{"formula": "C5Cl8F4N2O", "sg": "C2/c, monoclinic", "xc": "rVV10", "E_f [eV atom⁻¹]": -0.2}
{"formula": "C4H5N3O2", "sg": "P1, triclinic", "case": "at 2 GPa", "xc": "vdW-DF-cx", "computed E_g (direct) [eV]": 2.154}
{"formula": "Pd4Ag5", "sg": "Immm, orthorhombic", "case": "on the lattice of Pd4Cu5", "xc": "HSEsol", "mean density of states in a window of roughly ±0.2 eV centred on E_F [states/eV per atom]": 0.204}
{"formula": "Ti2ZrRuN4", "sg": "P-6m2", "case": "at 6 GPa", "xc": "OFR2", "volume [Å³ per atom]": 10}
{"formula": "ScPTe", "sg": "P4/nmm, tetragonal", "xc": "PET-OMAD-S (machine-learned potential)", "minimum optical phonon frequency ω_min at the Γ point (imaginary modes negative) [cm⁻¹]": 37.59}
{"formula": "Ge5Se6", "sg": "R-3m, rhombohedral", "xc": "rev-vdW-DF2", "density [g/cm³]": 5.589, "mean distance to the closest neighbouring atom [angstrom]": 2.667, "unit cell dimension a [angstrom]": 3.873, "lattice parameter c [angstrom]": 57.42, "Se-site bond distance averaged over the first neighbor shell [angstrom]": 2.780}
{"formula": "Rb2CaF2I2", "sg": "I4/mmm", "xc": "PET-MAD-S 1.6 (machine-learned potential)", "minimum optical phonon frequency ω_min at the Γ point (imaginary modes negative) [cm⁻¹]": 38.72}
{"formula": "rocksalt strontium monosulfide", "xc": "LDA", "harmonic average of the effective mass of holes over crystal directions [m_0]": 0.500}
{"formula": "BaCu2O2", "sg": "I41/amd, tetragonal", "case": "+3% biaxial strain in the (110) plane", "xc": "LDA", "volume [Å³ per atom]": 16, "experiment": "unstrained BaCu2O2 (I41/amd): volume = 16.48 Å³/atom (diffraction)"}
{"formula": "W2ReTe4Se2", "sg": "P3m1, trigonal", "xc": "MS-PBEl", "remark": "doubtful: it includes the strain energy of another functional's geometry", "E_f [eV atom⁻¹]": 0.0}
{"formula": "PdCo3SiGe3", "sg": "Cm, monoclinic", "case": "-0.8% biaxial strain in the (100) plane", "xc": "r²SCAN", "volume [Å³ per atom]": 13}
{"formula": "Co2B", "sg": "Fddd", "case": "no spin", "xc": "PBEsol", "mean density of states in a window of roughly ±0.4 eV centred on E_F [states/eV per atom]": 1.480, "total energy with respect to the ferromagnetically initialised solution [meV per Co atom]": 59.56}
{"formula": "GaAlNSb", "sg": "Pm, monoclinic", "xc": "HSE06", "mean density of states in a window of roughly ±0.4 eV centred on E_F [states/eV per atom]": 0.127}
{"formula": "MgZn6Se5Te2", "sg": "R3m, rhombohedral", "xc": "PBEsol", "E_f [eV atom⁻¹]": -0.6}
{"formula": "Zr6In2N", "sg": "P4/mmm, tetragonal", "case": "+0.5% uniaxial strain along [110]", "xc": "PET-OMat-S (machine-learned potential)", "total energy per atom referenced to zero strain [meV/atom]": 0.209, "σ_uniaxial (tensile > 0) [GPa]": 0.621}
{"formula": "Hf2NbGa2", "sg": "P4/mbm, tetragonal", "xc": "HSE06", "E_f [eV atom⁻¹]": -0.5}
{"formula": "Ti2S3Te", "sg": "P3m1", "case": "at 4 GPa", "xc": "r2SCAN+D3(BJ)", "volume [Å³ per atom]": 19}
{"formula": "Cs3O4F", "sg": "I4/mmm, tetragonal", "xc": "SevenNet-0 (machine-learned potential)", "elastic stiffness constant C44 [GPa]": 6.61, "Hill-averaged Poisson ratio": 0.294, "polycrystalline longitudinal sound velocity [km s⁻¹]": 2.869, "transverse sound velocity v_t of the polycrystalline aggregate [km s⁻¹]": 1.550, "Debye temperature derived from elastic moduli [K]": 174.0}
{"formula": "MoIrCo6", "sg": "P4/mmm", "xc": "OFR2", "net magnetic moment μ [μ_B/atom]": 0.7}
{"formula": "AuIn2", "sg": "Fm-3m, cubic", "case": "+3% biaxial strain in the (110) plane, other dimensions held", "xc": "PBEsol", "mean density of states in a window of roughly ±0.2 eV centred on E_F [states/eV per atom]": 0.350, "mean Fermi velocity ⟨v_F⟩ [10⁵ m/s]": 11.54, "mean biaxial stress (tension positive) [GPa]": 3.954}
{"formula": "Mg2SnO3", "sg": "P2/m, monoclinic", "xc": "PBEsol", "E_f [eV atom⁻¹]": -2.0}
{"formula": "germanium(IV) selenide (GeSe2)", "sg": "I-42d, tetragonal", "case": "at 4 GPa", "xc": "HSE06", "volume [Å³ per atom]": 24}
{"formula": "AlNi", "sg": "C2/m, monoclinic", "case": "-3% biaxial strain in the (001) plane", "xc": "MACE-MPA-0 (machine-learned potential)", "volume [Å³ per atom]": 13, "experiment": "unstrained AlNi (Pm-3m): volume = 11.96 Å³/atom (diffraction)"}
{"formula": "WCr4Al", "sg": "F-43m, cubic", "xc": "PBEsol", "volume [Å³ per atom]": 12}